Calculated properties

| compound | space group | system | method | remark | theoretical electronic band gap [eV] | observed |
|---|---|---|---|---|---|---|
| C8H6Se2 | P21/c, monoclinic | under an applied pressure of 1 GPa | GLLB-SC | - | 3.5 | - |
| Ta2NaRbO6 | Amm2, orthorhombic | - | DFT-PBEsol | - | 2.1 | - |
| Al3Ga5Te3Se5 | P3m1, trigonal | - | Hartree-Fock | - | 6.4 | - |
| T′-La2CuO4 | I4/mmm | +2.4% shear strain between [100] and [001] | DFT (LDA) | - | 0.0 | - |
| Hg2MgS2Se | Cmc21, orthorhombic | - | TPSSh | - | 1.4 | - |
| B5P2AsSb2 | R3m, rhombohedral | 0% unlike-species pairs, R3m ordering | DFT-HSE06 | - | 1.0 | - |
| SnMgP2O8 | C2/m, monoclinic | (010) biaxial strain, ε = +1% | mBJ | - | 4.9 | - |
| Sn4H8N2S2 | C2/c, monoclinic | - | PBE0 | - | 3.3 | - |
| C2N2S2Se | Pnma | at 1 GPa | GW (G₀W₀@HSE06) | - | 4.4 | - |
| SbCl5 | P21/c, monoclinic | under an applied pressure of 4 GPa | DFT (LDA) | - | 1.1 | - |
| Ge2Pb7C3 | Cm, monoclinic | - | optB88-vdW | - | 0.0 | - |
| Ga2LiSc2 | P4/mbm, tetragonal | - | optB88-vdW | - | 0.0 | - |
| Al2CdMn | I4/mmm, tetragonal | - | HSE12s | not the ground state | 0.0 | - |
| IrCo3Ti4As4 | P-43m, cubic | - | DFT-HSE06 | - | 1.4 | - |
| LaSF | P4/nmm | +0.5% biaxial strain in the (001) plane | DFT-HSE06 | - | 2.2 | unstrained LaSF (P4/nmm): optical gap = 2.8 eV (at an unstated temperature) |
| GaAgMgTe3 | Cm, monoclinic | - | M05-2X | - | 3.6 | - |
| TlIF6 | R-3m, rhombohedral | - | DFT (LDA) | - | 3.6 | - |
| Mo4W2Nb | C2/m, monoclinic | -1.6% uniaxial strain parallel to [001] | DFT-r2SCAN | - | 0.0 | - |
| ZrHfO4 | Cmmm, orthorhombic | - | PBE0@PBE | - | 6.4 | - |
| β-CrRbCl3 | - | - | DFT-HSE06 | - | 3.0 | - |
| rocksalt CdS | - | (110) biaxial strain, ε = -4.5% | LDA+SOC | - | 0.0 | unstrained CdS (P63mc): band gap = 2.42 eV (bulk) |
| Sn2Pb3O7 | R-3c, rhombohedral | - | DFT-HSE06 | - | 3.4 | - |
| C8H16N2O8S2 | P-1, triclinic | -1.5% uniaxial strain parallel to [001] | OFR2 | - | 3.4 | - |
| K3Cs3As2 | R-3m, rhombohedral | - | SG4 | - | 0.0 | - |